Computed values

DFT-PBEsol gives a Nb-on-Zr substitution (Nb<sub>Zr</sub>) in Sr<sub>2</sub>ZrTiO<sub>6</sub> (strontium zirconium titanium oxide) [I4/m] (1 in 4) (remark: doubtful) a net μ<sub>spin</sub> per cell of 0.252 μB and a largest on-site spin moment of 0.046 μB.
PET-OMat-S+D3(BJ) (machine-learned potential) predicts that GeSSe [P3m1] has a volume of 21 A^3/atom.
DFT (LDA) gives ordered Ga<sub>0.2</sub>Al<sub>0.8</sub>Sb [R3m] a computed min. direct gap of 0.602 eV. Measurements on Ga0.2Al0.8Sb (alloy, F-43m) find a band gap of 1.49 eV (300 K, cast ingot, p-type 8.6e17 to 2.8e18 cm-3, optical).
DFT-PBEsol predicts that Cu substituting for Ni (site 1 of 3) in Fe3PdPt3Ni5 [Pmmm] (20% Cu) has a lattice constant a of 3.672 Å, a lattice parameter b of 3.737 Å, a unit-cell edge length c of 10.85 Å, an average distance from the dopant site to its 12 nearest neighbors of 2.561 Å and a ΔV<sub>atom</sub>/V<sub>atom</sub> of 0.681 %.
DFT-PBEsol predicts that a C-on-N substitution (C<sub>N</sub>) (site 3 of 6) in WZn<sub>6</sub>TeN<sub>8</sub> [Pm] (6.25% C) has a net μ<sub>spin</sub> per cell of 0.981 μB and a largest on-site spin moment of 0.224 μB.
DFT (LDA) gives a neutral C interstitial in Mo2CB [R-3m] (28-atom cell, from the pure elements) a ΔE<sub>f</sub> of 1.8 eV.
SevenNet-l3i5 (machine-learned potential) gives CdSnO3 [C2/m] (remark: without LO-TO splitting) a highest-frequency Γ mode without LO–TO splitting of 618 cm⁻¹.
DFT-r2SCAN gives α-VSr<sub>2</sub>O<sub>4</sub> a magnetic moment per atom of 0.1 μB per atom.
DFT-PBEsol predicts that the (100) surface of rutile VO2 [P42/mnm] (6.8 Å film) has a vacuum work function of 5.7 eV. In the lab, VO2 (P21/c) shows a work function of 4.81 eV.
r2SCAN+D3(BJ) gives an isolated sheet of ordered InTe<sub>0.5</sub>Se<sub>0.5</sub> [Cm] (1 layer) an electron affinity of 4.1 eV.
PET-OMat-S (machine-learned potential) predicts that Mg<sub>3</sub>CdMn<sub>2</sub>O<sub>6</sub> (magnesium cadmium manganese oxide) [Cm] has an incompressibility of 103 GPa.
DFT (LDA) gives an isolated sheet of In<sub>4</sub>Te<sub>2</sub>SeS [Cm] (1 layer) (remark: doubtful) an electron affinity of 4.3 eV.
revPBE gives an isolated sheet of Ga<sub>3</sub>Te<sub>2</sub>S an electron affinity of 3.4 eV.
DFT-PBE gives a Si-on-N substitution (Si<sub>N</sub>) (next to 4 In and 2 Sc) in Sc<sub>2</sub>InN<sub>3</sub> (scandium indium nitride) [I4/mmm] (1 in 15) a largest on-site spin moment of 0.184 μB.
DFT-r2SCAN predicts that the B2 CuPd(1 1 0) surface [Pm-3m] (6.4 Å film) has a computed band-gap energy of 0.0 eV. In experiments on bulk CuPd (Pm-3m), the band gap is 0 eV (metallic, no gap).
DFT-r2SCAN predicts that a neutral Nb-on-Na antisite in NaLiTaNbO6 [R3] (40-atom cell) has a net μ<sub>spin</sub> per cell of 2 μB and a largest on-site spin moment of 0.875 μB.
PET-OMAD-S+D3(BJ) (machine-learned potential) gives an As-on-Ge substitution (As<sub>Ge</sub>) (4-fold site) in Ge<sub>2</sub>Si<sub>7</sub>C<sub>3</sub> [Cm] (1 in 6) a substitution energy of 0.1 eV.
SevenNet-l3i5 (machine-learned potential) predicts that a Te-on-S substitution (Te<sub>S</sub>) in lautite (CuAsS) [Pnma] (1 in 8) has a substitution energy of 0.5 eV.
r2SCAN+SOC gives C40 tantalum disilicide an average DOS within approximately ±0.2 eV of the Fermi level of 0.338 states/eV per atom.
DFT (LDA) predicts that Ga substituting for Ge in GeFe2O4 [I41/amd] (1 in 4) has a lattice constant a of 5.844 Å, a unit-cell edge length c of 8.267 Å, an average distance from the dopant site to its 4 nearest neighbors of 1.842 Å and a ΔV<sub>atom</sub>/V<sub>atom</sub> of 0.201 %.
DFT (LDA) predicts that a (0001) slab of ScInO<sub>3</sub> (scandium indium oxide) [R-3] (19.2 Å film) (remark: doubtful: it includes the strain energy of another functional's geometry) has a surface energy per unit area of 1.5 J/m2.
PBEsol+D3 predicts that a (11-20) slab of InGa<sub>2</sub>P<sub>3</sub> (indium gallium phosphide) [P3m1] (3.9 Å film) (remark: doubtful: it includes the strain energy of another functional's geometry) has a surface energy per unit area of 0.8 J/m2.
RPBE gives the ordered Ge<sub>0.5</sub>Si<sub>0.5</sub>O<sub>2</sub>(0 0 1) surface [P2<sub>1</sub>] (21.1 Å film) (remark: doubtful: it includes the strain energy of another functional's geometry) a surface energy per unit area of 1.3 J/m2.
PBE+D3 gives the lutetia(0001) surface [P-3m1] (5.6 Å film) a VBM depth below vacuum of 6.3 eV.